| crystal | space group | case | method | remark | result | lab value |
|---|---|---|---|---|---|---|
| GaAlSb2(11-20) | R3m, rhombohedral | 4.4 Å thick film | HSE | - | ionization energy 5.41 eV | - |
| BiSbSe2Te | - | neutral Bi_Sb in a sheet, calculated in a cell of 20 atoms | GGA-PBE | - | ionization energy 5.39 eV | - |
| hexagonal lanthanum oxysulfide(10-11) | P-3m1, trigonal | 6.2 Å thick film | PBEsol+D3(BJ) | doubtful: it includes the strain energy of another functional's geometry | surface energy 0.94 J/m2 | - |
| Na4SnS4 (sodium tetrathiostannate) | P-42_1c, tetragonal | - | GLLB-SC | - | theoretical band gap 4.26 eV | Na4SnS4 (tetragonal, second modification): band gap 3.25 eV |
| BaAl2 | Fd-3m, cubic | neutral V_Al, calculated in a cell of 24 atoms | r²SCAN | - | mean outward shift of the defect site's first shell of neighbours 0.184 Å; largest shift of a host atom 0.211 Å | - |
| Fe14CoPd | Pm-3m | - | GGA-PBE | - | density 8.252 g/cm³; mean distance to the nearest neighbour 2.463 Å; lattice constant a 5.755 Å; mean distance from Co to its 8 nearest neighbours 2.434 Å; mean distance from Pd to its 8 nearest neighbours 2.549 Å | - |
| PdTa2Se5 | - | ultrathin sheet | r²SCAN | - | work function 5.16 eV | - |
| WS2 | - | neutral S-on-W antisite in a sheet, 36-atom cell | r²SCAN | - | ionization energy 5.38 eV | - |
| LaRu3SiSb(11-20) | P-6m2, hexagonal | 8.6 Å thick film | GGA-PBEsol | - | density of states within about 0.2 eV of the Fermi level 1.070 states/eV per atom | - |
| Fe3Ni2(0001) | R-3m, rhombohedral | 8.1 Å thick film | vdW-DF2 | - | work function 3.62 eV | - |
| cotunnite-type calcium hydride(010) | Pnma, orthorhombic | 3.6 Å thick film | GGA-PBEsol | - | electron affinity 2.02 eV | - |
| NiZnSb | F-43m | (110) surface, 8.3 Å film | GGA-PBE | doubtful: it includes the strain energy of another functional's geometry | surface energy 1.03 J/m2 | - |
| FeSb2 (iron diantimonide) | - | film, in (010) orientation,, thickness ≈ 13 Å, Sn substituted for the outermost Sb | GGA-PBE | doubtful | work function 3.99 eV | - |
| Al2B3As2P3 | Cm | - | GGA-PBEsol | - | energy of mixing from Al2B3P5 and Al2B3As5 in the Cm structure 16.15 meV/atom | - |
| 4H-silver | P6_3/mmc, hexagonal | Pt_Ag (site 2 of 2), 2.78% Pt doping | GGA-PBE | - | density of states within about 0.4 eV of the Fermi level 0.273 states/eV per atom | - |
| SrFe2As2 | I4/mmm | (101) surface, 3.8 Å film | LDA | - | largest spin moment on one atom 2.025 μB | - |
| InGaSeTe | Cm, monoclinic | ultrathin sheet, 3-layer-thick film | optB86b-vdW | doubtful | electron affinity 4.54 eV | - |
| ST12 silicon | - | - | LDA | - | volume 17.5 Å³/atom | Si (Fd-3m): volume 20.02 Å³/atom (diffraction) |
| BiInSe3 | - | neutral In vacancy in a sheet, 20-atom cell | PBE+D3(BJ) | doubtful | net spin moment of the cell 1.011 μB | - |
| Li2SrGeS4 | I-42m | Ga substituting for Ge, under +0.8% of biaxial strain in the (001) plane, 1 in 4 | LDA | - | theoretical widest gap near the Fermi level 2.048 eV; theoretical gap between filled and empty levels 0.000 eV | undoped Li2SrGeS4 (I-42m): band gap 3.75 eV (powder, optical absorption edge) |
| InGaAl2N4 | Pm, monoclinic | neutral Ga_Al (site 1 of 2), 32-atom cell, μ_i = μ_i(pure element) | PET-OMAD-S (machine-learned potential) | - | defect formation energy 1.80 eV | - |
| RuCoRh | P3m1, trigonal | - | GGA-PBEsol | - | density 11.62 g/cm³; mean distance to the nearest neighbour 2.537 Å; mean distance from Co to its 12 nearest neighbours 2.586 Å; mean distance from Rh to its 12 nearest neighbours 2.626 Å | - |
| Ta2NbN3 | P-6 | neutral Nb vacancy, 36-atom cell, from the pure elements | GGA-PBE | - | defect formation energy 3.76 eV | - |
| IrO2 (iridium oxide) | P4_2/mnm, tetragonal | (100) surface, 6.7 Å thick film | GGA-PBE | doubtful: it includes the strain energy of another functional's geometry | surface energy 1.98 J/m2 | - |